Calculated properties

HSE06+BSE predicts that Ba2PbF6 (Immm) has a binding energy of the lowest direct exciton of 1.501 eV, an energy of the lowest bright exciton of 5.172 eV and a refractive index at 589 nm with excitons of 1.720.

r2SCAN meta-GGA predicts that half-Heusler ZrCoBi (-1% [110] uniaxial strain) has a lowest optical phonon at the zone centre (negative if imaginary) of 175.9 cm⁻¹, a mean lattice thermal conductivity at 300 K of 17.86 W/(m K) and a mean lattice thermal conductivity at 300 K with a single isotope of each element of 18.25 W/(m K). As measured, unstrained ZrCoBi (F-43m) has a thermal conductivity of 9 W/(m K) (polycrystal, 295 K, less the electrons' part).

DFT-LDA gives Sn2PtS6 (P-3m1) a formation energy of -0.52 eV/atom.

r2SCAN+SOC gives Zr₂Au₃In₂ (R3̄m) a volume of 21.5 Å³/atom.

DFT (PBEsol) gives Mg3Rh3In (R-3m) a resistivity at 300 K of 9.8 μΩ cm.

DFT-LDA gives Fe₃Rh (Pm3̄m) (remark: not the ground state; doubtful) a volume of 10.6 Å³/atom.

DFT (PBEsol) gives hexagonal Mn₃Ge ((0001)-plane biaxial strain: +0.8%) (remark: without LO-TO splitting) a highest zone-center phonon of 313 cm-1.

AM05 gives C54-TiSi₂ (+2.4% [100] uniaxial strain) a density of states within about 0.2 eV of the Fermi level of 0.360 states/eV per atom, an energy relative to the unstrained cell of 7.587 meV/atom and a uniaxial stress, positive in tension of 7.285 GPa.

r2SCAN meta-GGA predicts that InAl4Sb5 (I-4) has a lowest optical phonon at the zone centre (negative if imaginary) of 69.17 cm⁻¹.

HSE06 hybrid DFT gives chalcopyrite AgAlS₂ a calculated band gap of 3.17 eV. Experimentally, it has a band gap of 3.13 eV (single crystal, room-temperature gap).

PET-OMAD-S (machine-learned potential) predicts that CaPdZnGa (R3m) has a bulk modulus of 57 GPa.

r2SCAN meta-GGA gives Sc₃RhAl₃Sn₂ (P6̄2m) a lattice constant a of 6.978 Å, a lattice constant c of 4.151 Å, a density of 5.276 g/cm³ and a mean distance to the nearest neighbour of 2.690 Å.

DFT-LDA gives ordered Zn₀.₂₅Cd₀.₇₅S (P4̄3m) (remark: doubtful: it includes the strain energy of another functional's geometry) an energy of mixing from ZnS and CdS in the F-43m structure of 9.804 meV/atom.

PET-OMat-S (machine-learned potential) gives LiCuIn₂Te₄ (I4̄2m) a formation energy of -0.46 eV/atom.

SCAN predicts that IrRh (R-3m) has a calculated band gap of 0.00 eV.

r2SCAN-L gives Cr₂MoFe (Fm3̄m) (remark: not the ground state; doubtful) a mean Fermi velocity of 2.276 10⁵ m/s.

EV93 gives In2Ga2S3Se (Cm) a calculated smallest direct gap of 1.534 eV.

r2SCAN meta-GGA predicts that HfTaSi (Ima2) has a volume of 17.1 Å³/atom.

HSE06 hybrid DFT predicts that ordered LuTa₀.₅Nb₀.₅Se₄ (C2) has a calculated smallest direct gap of 0.742 eV.

DFT (PBEsol) gives chalcopyrite ZnSiN₂ an elastic constant C13 of 169.1 GPa, an elastic constant C33 of 304.0 GPa, an elastic constant C44 of 171.4 GPa, a Poisson's ratio (Hill average) of 0.262, a longitudinal speed of sound in a polycrystal of 8.688 km/s and a transverse speed of sound in a polycrystal of 4.934 km/s.

HSE06 hybrid DFT predicts that CaIn2Sb (C2/m) has a calculated band gap of 0.00 eV.

N12 gives KCuS (Cmcm) a mean electronic relative permittivity of 3.343 and a long-wavelength refractive index (mean over directions) of 1.828.

r2SCAN+D3(BJ) predicts that SnH (R-3m) has a density of 5.076 g/cm³, a mean distance to the nearest neighbour of 1.729 Å, a lattice constant a of 4.725 Å, a lattice constant c of 12.15 Å and a mean distance from the Sn site to its first shell of neighbours of 1.729 Å.

DFT (PBEsol) gives Sc2SbTe (P-6m2) an elastic constant C13 of 54.43 GPa, an elastic constant C33 of 121.5 GPa, an elastic constant C44 of 65.75 GPa, a Drude plasma energy (mean over directions) of 3.289 eV, a Drude plasma energy (in the basal plane) of 3.094 eV and a Drude plasma energy (along c) of 3.647 eV.